Simulation summary

| Compound | Symmetry | System | Functional | Remark | Result | lab value |
|---|---|---|---|---|---|---|
| Al3B2P4As | Cm | (010) surface, 3.6 Å film | DFT-LDA | - | electron affinity 4.08 eV | - |
| MgZn2O3 (magnesium zinc oxide) | No. 164 | (11-20)-oriented surface, 7.5 Å film | HISS | - | calculated band gap 2.83 eV | MgZn2O3 (alloy, P63mc): band gap = 3.99 eV (film, optical transmission) |
| YScAsTe | No. 160 | - | HSE | doubtful: it includes the strain energy of another functional's geometry | formation energy -1.61 eV/atom | - |
| InGa2B2P5 | R3m | (11-20) surface, 5.4 Å film | r2SCAN+D3(BJ)-ATM | doubtful: the cells may differ in a second way, such as a distortion that only some of them made, so their differences needn't come from the stated change | calculated band gap 0.24 eV | - |